Simulation summary

At the DFT-PBE level, ordered Hf₀.₅Ti₀.₅O₂ (Pmma) shows a calculated band gap of 2.05 eV. Experiment gives Hf0.5Ti0.5O2 (orthorhombic, Pbcn) an optical gap of 3.42 eV (film, as deposited, indirect allowed transition, XPS Hf:Ti 0.48:0.52, optical absorption).

According to DFT-PBE, a film with its surfaces parallel to the (11-20) planes of GaAlSbBi (film thickness ~9 Å, plane indexed on the ordered lattice, As replacing the outermost Bi atoms) has a calculated band gap of 0.68 eV.

At the HSE06@PBE level, the (010) Ga₃P₂As surface (Imm2) (11.8 Å thick) shows a calculated band gap of 1.64 eV.

According to DFT-r2SCAN, the (100) ordered AlP₀.₄As₀.₆ surface (I-4m2) (5.9 Å thick) has a calculated band gap of 0.64 eV.

According to HSE06+D4, the (11-20) InGaAsBi surface (R3m) (6.6 Å thick) has a calculated band gap of 0.52 eV.

According to DFT-PBEsol, Ga₃In₃LaLi (P-4m2) has a calculated band gap of 0.00 eV.

At the DFT-HSE06 level, a (11-20) film of MgSe (about 8 Å thick, with S for the outermost Se) shows a calculated band gap of 4.07 eV.

According to HSEsol, the (11-20) wurtzite indium monoarsenide surface (8.6 Å thick) has a calculated band gap of 1.65 eV. Experiment gives InAs (wurtzite, P63mc) a band gap of 0.48 eV (nanostructure, 10 K, polarized photocurrent spectroscopy).